Computed values

AgCoF6K2 in Fm-3m, No. 225 by PBE → average volume per atom 15.7 A^3/atom
PtSiTi in F-43m, No. 216, -1% uniaxial strain along [001] by PBE → wavenumber of the lowest-lying optical phonon at the Brillouin zone centre (negative if imaginary) 248.1 1/cm, orientationally averaged electronic relative permittivity ε_r,∞ 18.26, directionally averaged long-wavelength refractive index 4.273
Ag2SiSn in Pmn21, No. 31, on the lattice of Pt2SnSi by PBEsol → D(E) averaged from about 0.2 eV below to about 0.2 eV above E_F 0.347 states/eV per atom
Ge4Ir5Ni3 in Pmm2, No. 25, at 6 GPa by r2SCAN → average volume per atom 13.2 A^3/atom
GeSn3V4 in P2/m, No. 10 by r2SCAN (remark: doubtful) → mass density 6.590 g/cc, average nearest-neighbor distance ⟨d_NN⟩ 2.584 Å, lattice parameter a 5.307 Å, cell length b 4.336 Å, c lattice constant 7.168 Å, β (conventional cell) 104.9 deg
InVO4 in I41/a, +0.75% uniaxial strain along [110] by PBEsol → average volume per atom 10.9 A^3/atom [measured: unstrained InVO4 (Cmcm): volume = 13.53 Å³/atom (diffraction)]
hcp Al in P63/mmc by r2SCAN → D(E) averaged from about 0.2 eV below to about 0.2 eV above E_F 0.382 states/eV per atom, average band velocity magnitude at E_F 15.22 10⁵ m/s
GeO8Sn3 in C2/m, No. 12, -2.4% uniaxial strain along [010], other dimensions held by PBE0@PBE → theoretical lowest direct band-gap energy E_dir 3.805 eV
NaBiO2 in R-3m by r2SCAN → m_h* (harmonic average over directions) 2.541 m_0
HgS2Zn in P2, No. 3, -1.2% uniaxial strain along [001] by PBEsol → distance from S to its farthest first-shell neighbor 2.611 Å, average lateral strain 0.474 %
B3Ba3F3Mg2O9Zn in R3, No. 146 by SevenNet-0 (machine-learned potential) → average volume per atom 14.1 A^3/atom
Hf2ZrNbO8 in P-4m2, +2.4% biaxial strain in the (001) plane, other dimensions held by PBEsol → average nearest-neighbor distance ⟨d_NN⟩ 2.078 Å, shortest Zr nearest-neighbour distance 2.090 Å, distance from Zr to its farthest first-shell neighbor 2.090 Å
α-Ga2O3 in R-3c, -1% biaxial strain in the (0001) plane by HSE06@PBE → theoretical lowest direct band-gap energy E_dir 4.747 eV [measured: unstrained Ga2O3 (α (corundum), R-3c): smallest direct gap = 5.3 eV]
S3Sb4Te3, two-dimensional structure, +0.5% biaxial strain in its plane by PBE (remark: doubtful) → electron affinity 5.07 eV
LuGe2 in Cmmm by PBEsol → D(E) averaged from about 0.2 eV below to about 0.2 eV above E_F 0.335 states/eV per atom
W4Ag in I4/mmm by LDA (remark: doubtful: it includes the strain energy of another functional's geometry) → formation energy per atom 0.44 eV/atom